Simulation summary

## Al3InP4 (No. 38)
PBEsol results
remark: without LO-TO splitting
top optical phonon: 431 cm-1

## C14H14N4O6 (P-1), at 1.5 GPa
PET-OMat-S+D3(BJ) (machine-learned potential) results
volume: 8.3 Å³/atom
lab value: C14H14N4O6 (P-1) at ambient pressure: volume = 9.08 Å³/atom (100 K, diffraction)